First-principles data

B6O in R-3m was studied in r2SCAN+D4, where its K0 equals 240 GPa. As measured, it has a bulk modulus of 181 GPa. alpha-Ta2C was studied in vdW-DF-cx, where its volume equals 13.7 Å^3/atom. Measurements on it find a volume of 13.77 Å³/atom (293 K, diffraction). Within G0W0@r2SCAN, orthorhombic Dy4GaSbS9 in #41 (at the r²SCAN equilibrium geometry) (remark: 4f levels left out) is found to have a calculated smallest valence-to-conduction band separation at the same k-point of 3.55 eV. As measured, Dy4GaSbS9 (Aea2) has a band gap of 2.58 eV (orthorhombic). Within TASK, NaBa2Cu3S5 in C2/m (on the r2SCAN structure) is found to have a calculated energy band gap of 0.94 eV. alpha-Sn in #227 was studied in optB86b-vdW, where its unit cell dimension a equals 6.588 angstrom. In the lab, it shows a = 6.491 Å (cubic (FCC lattice)). cubic AuIn2 in #225 was studied in revTPSS, where its aggregate shear modulus equals 21.6 GPa, its Young's modulus of a randomly oriented polycrystal equals 58.8 GPa, its aggregate Poisson's ratio equals 0.363, its C11 equals 95.6 GPa, its C12 equals 59.8 GPa and its C13 equals 59.8 GPa. cubic BaZrO3 in Pm-3m was studied in DFT-LDA, where its aggregate shear modulus equals 104 GPa, its Young's modulus of a randomly oriented polycrystal equals 260 GPa, its aggregate Poisson's ratio equals 0.253, its C11 equals 351 GPa, its C12 equals 87.5 GPa and its C13 equals 87.5 GPa. Measurements on it find a shear modulus of 103 GPa (cubic perovskite), a Young's modulus of 240.5 GPa (polycrystal, 96% dense, 298 K) and a Poisson's ratio of 0.237 (polycrystal, 96% dense, 298 K). Within HSE06+D3, 1T-ZrSe2 in #164 (remark: the highest polar mode's) is found to have a TO phonon frequency at Γ of 268 1/cm. tetragonal Na5Al3F14 in #128 was studied in SCAN, where its volume equals 11.2 Å^3/atom. In the lab, Na5Al3F14 (P4/mnc) shows a volume of 11.63 Å³/atom (diffraction). Within r2SCAN meta-GGA, A15 Mo3Ga is found to have a unit cell dimension a of 4.939 angstrom. Measurements on it find a = 4.944 Å (A15). monoclinic Li(H2SeO3)(HSeO3) in #7 was studied in r2SCAN meta-GGA, where its unit cell dimension a equals 5.457 angstrom, its b-axis lattice constant equals 7.931 angstrom, its c equals 7.125 angstrom and its lattice angle β equals 122.78 °. tetragonal HoVO4 in #141 was studied in r2SCAN0, where its E_f equals -3.36 eV atom⁻¹.